Simulation summary

When unstrained HfO2 (P21/c) is measured, the volume is 11.53 Å³/atom (diffraction). According to PET-OMat-S (machine-learned potential), monoclinic hafnia (P2₁/c, #14) (+3% (001) biaxial strain) has a volume of 12.1 Å³/atom.
According to PBE+D3(BJ), ordered InSe₀.₅S₀.₅ (Pm, #6) has a lattice constant a of 6.851 Å, a lattice constant b of 3.959 Å, a lattice constant c of 16.53 Å, a density of 5.093 g/cm³, a mean distance to the nearest neighbour of 2.583 Å and a β of the conventional cell of 97.66 °.
According to PBEsol, ZrCrN2 (P-3m1) (on the lattice of ZrMoN2) has a mean distance to the nearest neighbour of 2.173 Å and a mean distance from the Cr site to its 6 nearest neighbours of 2.107 Å.
According to GW (G0W0@LDA), CuSbBr4 (P2/m) has a computed smallest direct gap of 1.446 eV.
At the PET-OMat-S (machine-learned potential) level, AuCdPb₈ (C222, #21) (remark: without LO-TO splitting) shows a top optical phonon of 120 cm-1.
According to PBEsol, PbZnTe₂ (P4̄m2, #115) (remark: without LO-TO splitting) has a top optical phonon of 157 cm-1.
At the GFN1-xTB (tight binding) level, zinc-blende Si₀.₅Ge₀.₅ shows a shear modulus (Hill average) of 38.98 GPa, a Young's modulus (Hill average) of 99.93 GPa and an energy relative to the Cm structure of 14.94 meV/atom.
At the r²SCAN level, InBNAs (R3m, #160) (P = 2 GPa) shows a density of states within about 0.2 eV of the Fermi level of 0.146 states/eV per atom.